Calculated properties

SevenNet-0 (machine-learned potential) gives SrCaSn2O6 in P4/mmm a volume of 13.7 Å³/atom.
CHGNet 0.3.0 (machine-learned potential) gives RhCu in Pm-3m (at 12 GPa) a volume of 12.5 Å³/atom.
RPBE predicts that rhombohedral PbCdSeTe in R3m ((0001) plane strained biaxially by -1%) has a volume of 30.1 Å³/atom.
PET-OMat-S (machine-learned potential) gives cubic TiLi2Al in Fm-3m a volume of 14.9 Å³/atom.
GGA-PBE gives orthorhombic Ta2S5 in Cmmm a volume of 24.7 Å³/atom.
When Bi2O2Se (I4/mmm) at ambient pressure is measured, the volume is 18.49 Å³/atom (diffraction). MACE-MPA-0 (machine-learned potential) gives tetragonal Bi2O2Se in I4/mmm (under 3 GPa pressure) a volume of 18.5 Å³/atom.
In the lab, Hg3SO6 (P31) shows a volume of 14.37 Å³/atom (diffraction). r2SCAN+D3(BJ) gives schuetteite (Hg3SO6) in P3_121 a volume of 14.6 Å³/atom.
Experiment gives SiO2 (P3221) a volume of 12.58 Å³/atom (298 K, diffraction). AM05 predicts that orthorhombic SiO2 in Cmcm has a volume of 18.2 Å³/atom.
rev-vdW-DF2 predicts that 3R-MoSe2 ((0001) plane strained biaxially by -0.5%) has a volume of 20.3 Å³/atom.
GGA-PBE predicts that rhombohedral Ti3HfCN3 in R3m has a volume of 10.3 Å³/atom.
PET-OMAD-S (machine-learned potential) predicts that monoclinic InYAlN3 in Cm has a volume of 14.2 Å³/atom.
Experiment gives unstrained CuAlO2 (R-3m) a volume of 10.04 Å³/atom (diffraction). SevenNet-0 (machine-learned potential) gives tetragonal CuAlO2 in I-42d ((001) plane strained biaxially by +0.8%) a volume of 11.5 Å³/atom.
GGA-PBE predicts that orthorhombic MoCo2B3 in Pmc2_1 has a volume of 9.4 Å³/atom.
PBE+D3(BJ) predicts that monoclinic InSe (under 1 GPa pressure) has a volume of 25.0 Å³/atom.
MACE-MPA-0 (machine-learned potential) gives cubic RbOs2C6 in Fd-3m a volume of 17.7 Å³/atom.
PET-OMat-S (machine-learned potential) predicts that rhombohedral TiTa2Nb2N5 in R-3m has a volume of 10.7 Å³/atom.
SevenNet-l3i5 (machine-learned potential) predicts that rhombohedral LiHTa2O6 in R3 has a volume of 11.5 Å³/atom.
In experiments on LiPt7 (Fm-3m), the volume is 14.41 Å³/atom (diffraction). GGA-PBE predicts that LiPt7 in Fm-3m has a volume of 15.1 Å³/atom.
LDA gives tetragonal ZnSn3O4 in P4mm (under 2 GPa pressure) a volume of 15.5 Å³/atom.
LDA gives orthorhombic AgMo3 in Cmmm a volume of 15.3 Å³/atom.
PET-OMat-S (machine-learned potential) predicts that cubic CrFeCoCd in F-43m has a volume of 14.6 Å³/atom.
In the lab, ZrSi2 (Cmcm) shows a volume of 16.79 Å³/atom (diffraction). GGA-PBEsol predicts that C49 ZrSi2 has a volume of 16.3 Å³/atom.
GGA-PBEsol predicts that monoclinic ScYAl2N4 in Pm has a volume of 13.1 Å³/atom.
MACE-MPA-0 (machine-learned potential) predicts that monoclinic Cd5HgS3Se3 in Cm ((001) plane strained biaxially by +3%) has a volume of 29.0 Å³/atom.
GGA-PBE predicts that cubic Rb2TlBiCl6 in Fm-3m has a volume of 38.5 Å³/atom.
r²SCAN gives hexagonal In2GaAlO6 in P-6m2 (under 4 GPa pressure) a volume of 11.0 Å³/atom.
GFN1-xTB (tight binding) gives trigonal ordered AlP0.5As0.5 in P3m1 ((11-20) plane strained biaxially by -4.5%) a volume of 20.5 Å³/atom.
MACE-MPA-0 (machine-learned potential) predicts that tetragonal VHfCN in P4/mmm ((001) plane strained biaxially by -1%) has a volume of 10.6 Å³/atom.
PET-OMAD-S (machine-learned potential) predicts that tetragonal ordered Rb0.5K0.5Cl in P4/mmm (-0.8% strain applied along the [001] axis) has a volume of 27.6 Å³/atom.
MACE-MPA-0 (machine-learned potential) gives rhombohedral WNbCN in R3m a volume of 10.8 Å³/atom.
CHGNet 0.3.0 (machine-learned potential) predicts that Ti8Al4CN3 in P-3m1 (-1% biaxial strain in the (0001) plane) has a volume of 13.3 Å³/atom.
SevenNet-l3i5 (machine-learned potential) predicts that orthorhombic Pd2GeIn in C222 has a volume of 17.6 Å³/atom.